HfZrTi₂O₈ (space group No. 115) | PBEsol | lattice parameter a 3.882 angstrom | lattice constant c 10.09 angstrom | crystallographic density D_x 5.390 g cm⁻³ | nearest-neighbor distance averaged over all atoms 1.979 angstrom | shortest center-to-vertex distance in the Ti coordination polyhedron 1.966 angstrom | longest Ti–neighbour distance in the first coordination sphere 1.976 angstrom
Sn₃SeTe₂ (space group No. 164), +2.4% biaxial strain in the (0001) plane | PBEsol | lattice parameter a 4.469 angstrom | lattice constant c 10.40 angstrom | crystallographic density D_x 6.370 g cm⁻³ | nearest-neighbor distance averaged over all atoms 3.087 angstrom | shortest center-to-vertex distance in the Te coordination polyhedron 3.156 angstrom | longest Te–neighbour distance in the first coordination sphere 3.157 angstrom
monoclinic Cu₂GeS₃ (space group No. 9) | PBEsol | lattice parameter a 6.373 angstrom | lattice parameter b 11.11 angstrom | lattice constant c 6.406 angstrom | crystallographic density D_x 4.590 g cm⁻³ | nearest-neighbor distance averaged over all atoms 2.237 angstrom | lattice parameter β (conventional cell) 109.2 ° [experimental value: a = 5.3 Å (on the paper's own axes), density 4.36 g/cm³]
InCu3O2 (space group P2) | PBE | lattice parameter a 4.685 angstrom | lattice parameter b 4.385 angstrom | lattice constant c 9.647 angstrom | crystallographic density D_x 5.780 g cm⁻³ | nearest-neighbor distance averaged over all atoms 1.947 angstrom | lattice parameter β (conventional cell) 102.0 °
cubic Cs₂AgBiCl₆, -2.4% biaxial strain in the (111) plane | r²SCAN | lattice parameter a 10.74 angstrom | crystallographic density D_x 4.277 g cm⁻³ | nearest-neighbor distance averaged over all atoms 2.885 angstrom | shortest center-to-vertex distance in the Cl coordination polyhedron 2.671 angstrom | longest Cl–neighbour distance in the first coordination sphere 2.697 angstrom | strain perpendicular to the (111) plane 2.788 % [experimental value: unstrained Cs2AgBiCl6 (cubic double perovskite, Fm-3m): a = 10.793 Å (single crystal, 298 K, single-crystal X-ray diffraction)]
alpha-cristobalite SiO2 (space group P41212) | PBEsol | lattice parameter a 5.046 angstrom | lattice constant c 7.036 angstrom | crystallographic density D_x 2.228 g cm⁻³ | nearest-neighbor distance averaged over all atoms 1.620 angstrom | shortest center-to-vertex distance in the Si coordination polyhedron 1.620 angstrom | longest Si–neighbour distance in the first coordination sphere 1.620 angstrom [experimental value: a = 4.971, c = 6.918 Å (tetragonal), density 2.3 g/cm³ (cristobalite, tetragonal)]
La₇Fe₂Zn (space group No. 127) | PBE | lattice parameter a 12.20 angstrom | lattice constant c 3.842 angstrom
LaMn₂Ge₂ (space group No. 139), no spin | PBEsol | lattice parameter a 4.029 angstrom | lattice constant c 10.51 angstrom | crystallographic density D_x 7.671 g cm⁻³ | nearest-neighbor distance averaged over all atoms 2.524 angstrom [experimental value: LaMn2Ge2 (I4/mmm): a = 4.19, c = 10.95 Å (single crystal, X-ray diffraction)]
Ta₃NbV₂N₆ (space group No. 150), -0.8% biaxial strain in the (0001) plane | PBEsol | lattice parameter a 5.061 angstrom | lattice constant c 5.636 angstrom | crystallographic density D_x 10.91 g cm⁻³ | nearest-neighbor distance averaged over all atoms 2.038 angstrom | shortest center-to-vertex distance in the V coordination polyhedron 2.089 angstrom | longest V–neighbour distance in the first coordination sphere 2.100 angstrom
NaCuTa2O6 (space group R3), at 2 GPa | PBEsol | lattice parameter a 5.316 angstrom | lattice constant c 13.78 angstrom | crystallographic density D_x 8.041 g cm⁻³ | nearest-neighbor distance averaged over all atoms 2.013 angstrom | average of the 3 shortest interatomic distances from the Cu site 2.053 angstrom
high-temperature hexagonal CsCuCl₃ (space group No. 194) | PBE | lattice parameter a 7.343 angstrom | lattice constant c 6.038 angstrom | crystallographic density D_x 3.567 g cm⁻³ | nearest-neighbor distance averaged over all atoms 2.701 angstrom | shortest center-to-vertex distance in the Cl coordination polyhedron 2.457 angstrom | longest Cl–neighbour distance in the first coordination sphere 2.457 angstrom [experimental value: a = 7.212, c = 6.141 Å (α, single crystal, 430 K, X-ray diffraction)]
Zr₂AlN (space group No. 194) | PBEsol | lattice parameter a 3.223 angstrom | lattice constant c 14.31 angstrom | crystallographic density D_x 5.762 g cm⁻³ | nearest-neighbor distance averaged over all atoms 2.429 angstrom